Formula  Space group  Case  Method  Computed minimum direct band gap [eV]  lab value
ordered Ge0.2Si0.8C  Cm, #8  uniaxially strained by -1.5% along [010]  GFN1-xTB (tight binding)  2.506  -
ordered Si0.5Ge0.5C7  Imm2, #44  under biaxial strain of +1.5% in the (001) plane  vdW-DF2  2.167  -
KLaSn2O6  P4/mmm, #123  -  WC  1.597  -
AgNbS3  R3c, #161  uniaxially strained by +3.6% along [1-100]  PW91  0.476  -
Ga2BN3  R3, #146  -  GW (G0W0@PBE)  3.969  -
AlB2N3  P63mc, #186  under biaxial strain of +0.5% in the (0001) plane  revPBE  5.132  -
vacancy-ordered double perovskite Cs2SnCl6  -  -  PW91  2.660  optical gap 4.89 eV (powder, diffuse reflectance)
orthorhombic MgGeN2  Pna21, #33  (100)-plane biaxial strain: +3%, cell clamped out of plane  r2SCAN  3.097  MgGeN2 (Pna21): band gap 4.28 eV (film, optical transmittance)